crystal & symmetry & experimental value & functional & cell volume per atom [Å³ per atom] \\
\hline
B1 magnesium sulfide & - & volume 17.61 Å³/atom (diffraction) & DFT (r2SCAN) & 18 \\
AgCd₂GaSe₄ & I-42m, #121 & - & r2SCAN+rVV10 & 26 \\
Fe15CoP64 & C2 & - & DFT (r2SCAN) & 14 \\
Rb₃GeSe₃ & C2/c, #15 & - & r2SCAN+rVV10 & 33 \\